Calculated properties

As measured, bulk InP (F-43m) has a band gap of 1.42 eV. PBEsol+D3(BJ) gives the (110) surface of zinc-blende InP (space group F-43m) (12.5 Å film) a computed minimum direct energy gap of 1.081 eV.
As measured, Cd0.5Zn0.5S0.5Se0.5 (wurtzite, P63mc) has a band gap of 2.43 eV (film, 300 K, optical transmission). LDA gives ZnCdSSe (0 1 0) (space group Pmc21) (21.1 Å thick film) a computed minimum direct energy gap of 1.240 eV.
In experiments on BiSeI (Pnma), the smallest direct gap is 1.39 eV (film, room-temperature photoluminescence peak). HSE06@PBE gives the (010) surface of BiSeI (space group Pnma) (6.3 Å film) a computed minimum direct energy gap of 2.224 eV.
When bulk SnS (alpha-SnS, orthorhombic Pnma) is measured, the smallest direct gap is 1.3 eV (single crystal, 300 K, spectroscopic ellipsometry). PBE gives alpha-tin monosulfide (0 1 0) (4.0 Å thick film) a computed minimum direct energy gap of 1.387 eV.
r²SCAN+D3(BJ) gives TlCsClI (1 1 0) (space group P4mm) (13.7 Å thick film) a computed minimum direct energy gap of 3.450 eV.
In the lab, bulk SiO2 (P42/mnm) shows an optical gap of 8.75 eV (single crystal, 290 K, optical absorption threshold). HSE06@PBE gives the (1 1 0) face of stishovite (silica) (space group P42/mnm) (8.9 Å thick film) a computed minimum direct energy gap of 5.678 eV.
HSE06 gives PbSnSTe (0 1 0) (space group Cm) (6.6 Å thick film) a computed minimum direct energy gap of 1.084 eV.
In experiments on bulk PbS0.5Se0.5 (alloy, Fm-3m), the band gap is 0.33 eV (300 K). HSE06@PBE gives Pb2SSe (11-20) (space group P3m1) (10.1 Å thick film) a computed minimum direct energy gap of 1.977 eV.
LDA gives a free-standing 2D crystal of SnSeS (space group P1) (2L) a computed minimum direct energy gap of 0.950 eV.
In the lab, bulk BiSrO2Cl (Cmcm) shows a band gap of 3.5 eV (powder). r²SCAN+D3(BJ) gives BiSrO2Cl (1 0 0) (space group Cmcm) (11.4 Å thick film) a computed minimum direct energy gap of 2.082 eV.
LDA (VWN) gives a free-standing 2D crystal of BiSbSe3 (space group R3m) (2L) a computed minimum direct energy gap of 0.380 eV.
When bulk Ga2O3 (β, C2/m) is measured, the smallest direct gap is 4.9 eV (ARPES). LDA gives monoclinic gallium(III) oxide (1 0 0) (17.7 Å thick film) a computed minimum direct energy gap of 2.394 eV.